Computed values

DFT (r2SCAN) gives Si (space group C2/m) a mean atomic volume of 21.0 Å3/atom. Measurements on Si (Fd-3m) find a volume of 20.02 Å³/atom (diffraction).
HSE06@PBE predicts that SnSi5 (space group I-4m2) has a calculated direct band gap of 0.852 eV.
PET-OMAD-S (machine-learned potential) gives SnSb2Te4 (space group I-4m2) a mean atomic volume of 32.2 Å3/atom. As measured, SnSb2Te4 (R-3m) has a volume of 31.94 Å³/atom (diffraction).
DFT (PBE) gives Al5YN6 (space group C2/m) a directionally averaged hole effective mass (harmonic mean) of 0.506 mₑ.
DFT (PBEsol) gives magnesium sulfide (space group P6_3mc) ((0001)-plane biaxial strain: +1.5%) a CBM effective mass of 0.25 mₑ.
DFT (PBE) predicts that GeSi11 (space group P-4m2) ((001) in-plane biaxial strain of +3.6%, no out-of-plane cell relaxation) has a mean distance to the closest neighbouring atom of 2.431 Å, a shortest Si nearest-neighbour distance of 2.426 Å and a distance from silicon to the furthest atom in its first coordination sphere of 2.464 Å.
DFT (r2SCAN) predicts that a freestanding sheet of Mg2SiSe6S (in-plane strain: -0.75%, biaxial) (remark: doubtful: the cells may differ in a second way, such as a distortion that only some of them made, so their differences needn't come from the stated change) has a calculated direct band gap of 1.179 eV.
PBE+D3(BJ) gives IGZO (space group R3m) (under uniaxial strain of +1% in the [11-20] direction) a mean atomic volume of 12.1 Å3/atom.
GFN1-xTB (tight binding) predicts that In2Ga3AlN6 (space group Cm) (remark: without LO-TO splitting) has a highest optical phonon frequency at Γ of 505 1/cm.
WC gives Sn2Fe3La (space group P6/mmm) a density of states within about 0.2 eV of the Fermi energy of 0.894 states/eV per atom, a spin polarisation in the vicinity of the Fermi level of -19.17 % and a largest on-site spin moment of 2.291 μ_B.
revPBE predicts that MoZrO5 (space group Pm) ((010)-plane biaxial strain: +0.5%) has a directionally averaged hole effective mass (harmonic mean) of 1.943 mₑ, a strain energy Es of 0.575 meV per atom and an average in-plane stress (σxx + σyy)/2 (tensile > 0) of 1.285 GPa.
DFT (PBEsol) gives AlGaNAs (space group P3m1) an a of 3.565 Å, a c lattice constant of 5.990 Å, a crystallographic density Dx of 4.675 g/cm3, a mean distance to the closest neighbouring atom of 2.060 Å, a shortest As nearest-neighbour distance of 2.353 Å and a distance from arsenic to the furthest atom in its first coordination sphere of 2.441 Å.
PET-MAD-S 1.6 (machine-learned potential) gives TaWGe2Si2 (space group P4mm) an elastic constant C44 of 169.2 GPa, a Poisson's ratio (Voigt–Reuss–Hill average) of 0.167, a polycrystalline longitudinal elastic wave velocity vl of 5.785 km s⁻¹, a transverse sound velocity vt of the polycrystalline aggregate of 3.658 km s⁻¹ and a Debye temperature ΘD from the average sound velocity of 490.1 K.
optB88-vdW predicts that 1T-TaSe2 (space group P-3m1) (-4.5% biaxial strain in the (0001) plane) (remark: without LO-TO splitting) has a highest optical phonon frequency at Γ of 274 1/cm.
DFT (PBEsol) gives Ti2PtCu (space group P4mm) a crystallographic density Dx of 10.05 g/cm3, a mean distance to the closest neighbouring atom of 2.610 Å, an a of 3.165 Å, a c lattice constant of 5.847 Å and an avg. NN distance at the Pt site (14 neighbors) of 2.837 Å.
DFT (PBE) gives TiSnSr2O6 (space group P4/mmm) (cell parameters taken from Ba2SnTiO6) a calculated direct band gap of 2.090 eV.
DFT (PBE) gives Cu2ScAlO4 (space group P-3m1) a crystallographic density Dx of 4.668 g/cm3, a mean distance to the closest neighbouring atom of 1.905 Å, an a of 3.065 Å, a c lattice constant of 11.50 Å and an avg. NN distance at the Sc site (6 neighbors) of 2.084 Å.
DFT (LDA) gives AlGa5P6 (space group P3m1) (under uniaxial strain of -0.5% in the [1-100] direction) a directionally averaged hole effective mass (harmonic mean) of 0.249 mₑ.
DFT (LDA) predicts that a freestanding sheet of PtHfS2Se2 (in-plane strain: +3.2%, biaxial) has a CBM effective mass of 0.35 mₑ.
DFT (r2SCAN) predicts that WNbSe2Te2 (space group P3m1) (remark: doubtful) has a density of states within about 0.4 eV of the Fermi energy of 0.452 states/eV per atom.
DFT (r2SCAN) gives titanium(III) oxide (space group R-3c) a mean atomic volume of 10.3 Å3/atom. As measured, it has a volume of 10.44 Å³/atom (diffraction).
revTPSS predicts that B2 RuAl (space group Pm-3m) (-2.4% biaxial strain in the (001) plane) has a mean atomic volume of 12.9 Å3/atom. As measured, unstrained RuAl (Pm-3m) has a volume of 13.39 Å³/atom (diffraction).
AM05 gives Zn3CdMg2Se6 (space group P3m1) a calculated bandgap of 1.11 eV.
DFT (r2SCAN) gives Ta2ZrHfSi4 (space group Pmmm) (remark: doubtful: it includes the strain energy of another functional's geometry) an E_form of -0.34 eV/atom.
r2SCAN+D3(BJ) predicts that Pt2TaTe6 (space group C2/m) (P = 3 GPa) has a distance from tantalum to the furthest atom in its first coordination sphere of 2.785 Å and a volume change of -6.465 %.
PET-MAD-S 1.6 (machine-learned potential) predicts that Al2Th3 (space group P4/mbm) ((001)-plane biaxial strain: -1.5%) has a min. optical phonon freq. at Γ (imag. as negative) of 47.84 1/cm.
DFT (LDA) predicts that Pb2InAsO6 (space group P4/mmm) has a crystallographic density Dx of 9.238 g/cm3, a mean distance to the closest neighbouring atom of 2.077 Å, an a of 4.001 Å, a c lattice constant of 7.861 Å and an avg. NN distance at the As site (6 neighbors) of 1.914 Å.
PET-MAD-S 1.6 (machine-learned potential) gives TaZrN2 (space group P-6m2) an elastic constant C44 of 176.4 GPa.
DFT (PBEsol) gives V3Co3SnGeSi2 (space group Pm) an E_form of -0.32 eV/atom.
DFT (PBEsol) predicts that Pb2CuZr (space group P4/nmm) ((001)-plane biaxial strain: +1.2%) has a density of states within about 0.2 eV of the Fermi energy of 0.519 states/eV per atom, a strain energy Es of 2.797 meV per atom and an average in-plane stress (σxx + σyy)/2 (tensile > 0) of 1.615 GPa.
TPSS predicts that AlInO3 (space group R32) (cell parameters taken from InGaO3) has a calculated bandgap of 1.95 eV.
DFT (PBEsol) predicts that a freestanding sheet of TiHfSe2Te2 (in-plane strain: +1%, biaxial) (remark: doubtful) has a density of states within about 0.2 eV of the Fermi energy of 0.316 states/eV per atom.